Calculated properties

| compound | symmetry | system | measured | method | theoretical energy band gap [eV] |
|---|---|---|---|---|---|
| B1 BiY | - | (110) face, 8.8 Å film | bulk BiY (Fm-3m): band gap = 0 eV (metallic, no gap) | WC | 0.00 |
| TaSnS2Se2 | Pm | sheet, 1 layer | - | LDA | 0.00 |